Calculated properties

tetragonal ZnBa3As2O (P4/mmm, #123), at 2 GPa by mTASK -> me* 0.65 m_e
La2Pt8NiPd (P6/mmm), +2% biaxial strain in the (10-10) plane, other dimensions held by HSE06 -> calculated band-gap energy 0.00 eV
orthorhombic Sn2Mn3 (Pnma, #62), -2.25% biaxial strain in the (001) plane, other dimensions held by mTASK -> near-Fermi-level density of states (DOS, window half-width ≈ 0.4 eV) 0.428 states/eV per atom, spin polarization near EF -43.99 %, largest on-site spin moment 3.625 μ_B; vs expt.: unstrained Sn2Mn3 (Pnma): ordered moment 3 μB (powder, for Mn, neutron diffraction at low temperature)
Cd2Zn3Se5 (I-4m2), +3.6% biaxial strain in the (001) plane, other dimensions held by r2SCAN -> me* 0.10 m_e
KRb5Ag2Br4 (C2/m), -2.25% uniaxial strain along [100], other dimensions held by RS-DDH -> calculated band-gap energy 3.28 eV
orthorhombic AuIn5Sb6 (C222, #21) by PBEsol -> near-Fermi-level density of states (DOS, window half-width ≈ 0.4 eV) 0.378 states/eV per atom
tetragonal Ni4Co5 (I4/mmm, #139), +1.5% shear strain between [001] and [110] by BEEF-vdW -> near-Fermi-level density of states (DOS, window half-width ≈ 0.2 eV) 1.004 states/eV per atom, spin polarization near EF -71.25 %, largest on-site spin moment 1.660 μ_B
C4H10Se (P1), +0.5% biaxial strain in the (010) plane by TASK (remark: doubtful) -> me* 1.47 m_e
monoclinic InPdF6 (P2/c, #13) by OFR2 (remark: doubtful: it includes the strain energy of another functional's geometry) -> ΔHf -1.87 eV/atom
CaY2TiP4 (P2/m) by r2SCAN -> near-Fermi-level density of states (DOS, window half-width ≈ 0.2 eV) 0.148 states/eV per atom
tetragonal Ag3ZnCu2Lu6 (I4mm, #107) by r2SCAN -> lowest zone-center optical phonon frequency (negative if imaginary) 50.70 cm⁻¹
monoclinic SnBr2I2 (C2/c, #15) by rev-vdW-DF2 -> calculated smallest direct gap 1.754 eV
cubic YCaSe2 (Fd-3m, #227) by r2SCAN -> atomic volume 24.8 Å³/atom
hexagonal ZrU2 (P6/mmm, #191) by PET-MAD-S 1.6 (machine-learned potential) -> elastic stiffness coefficient c44 23.40 GPa, Poisson's ratio (Voigt–Reuss–Hill average) 0.375, longitudinal wave speed cL in a polycrystal 2.979 km/s, transverse acoustic velocity vT in polycrystalline form 1.333 km/s, θD from the mean sound velocity 162.9 K
hexagonal NiVSi (P6_3/mmc, #194) by PBEsol -> calculated band-gap energy 0.00 eV
Zr2NbSe3Te3 (P3m1) by HSE06 -> near-Fermi-level density of states (DOS, window half-width ≈ 0.2 eV) 0.348 states/eV per atom
monoclinic AuPd3Hf4 (Pm, #6) by r2SCAN -> ΔHf -0.63 eV/atom
tetragonal SnBa2GeO6 (P4/mmm, #123), +2.4% biaxial strain in the (001) plane, other dimensions held by rSCAN -> E_strain 16.41 meV per atom, average in-plane normal stress (+ tensile, − compressive) 8.206 GPa
rhombohedral CrCuTe2 (R-3m, #166), at 4 GPa by r2SCAN -> net magnetic moment μ 0.75 μB/atom
tetragonal CoNiMo2 (P4/mmm, #123) by PBEsol (remark: doubtful) -> atomic volume 12.6 Å³/atom
trigonal InCaNaF6 (P3, #143) by MVS -> calculated smallest direct gap 6.032 eV
monoclinic C6Cl4O2 (P2_1/c, #14), at 1.5 GPa by vdW-DF-C09 -> me* 2.10 m_e
trigonal MgPbSrH6 (P3m1, #156) by N12 -> me* 0.27 m_e
trigonal Cd6SSeTe4 (P-3m1, #164) by vdW-DF2 -> ΔHf -0.34 eV/atom
triclinic GaCsBr6 (P1, #1) by GW (G0W0 from r2SCAN) -> calculated smallest direct gap 5.058 eV
Ti5Ni3 (P4/mmm), -1.2% biaxial strain in the (001) plane by r2SCAN -> a 2.940 Å, lattice parameter c 13.11 Å, mass density 6.089 g/cc, average distance from each atom to its closest neighbor 2.592 Å, minimum first-shell coordination distance d_min of Ti 2.543 Å, maximum distance from Ti to its first-shell neighbors 3.435 Å
Ti7Ni (Im-3m) by r2SCAN -> ΔHf 0.05 eV/atom
trigonal FeKO6Br (P312, #149), at 5 GPa by r2SCAN -> atomic volume 12.7 Å³/atom
cubic ZnCuIrRu (F-43m, #216) by r2SCAN -> mean Fermi speed 2.270 10⁵ m/s
Na3Ba3Sb2Bi (P-62m), at 3 GPa by WC -> calculated smallest direct gap 0.533 eV
triclinic C28H14I2N4 (P-1, #2) by rVV10 -> bulk modulus B0 15 GPa
tetragonal GaIn2BAs4 (I-42m, #121) by PET-OMAD-S (machine-learned potential) -> ΔHf -0.06 eV/atom